First-principles data

crystal, symmetry, theory, remark, cell volume per atom [Å3/atom], lab value
CaTiO3, "Amm2, no. 38", rigid-ion Morse (force field), doubtful, 11, CaTiO3 (Pnma): volume 11.17 Å³/atom (diffraction)
PbSiC2, "P3m1, no. 156", PW91, -, 15, -
t-Se, -, PBE+D3(BJ), doubtful: it relaxed to a cell whose proportions differ from the given one's by over 8%, 24, volume 27.10 Å³/atom (diffraction)
HfWMo2N4, "P2/m, no. 10", PBE, -, 11, -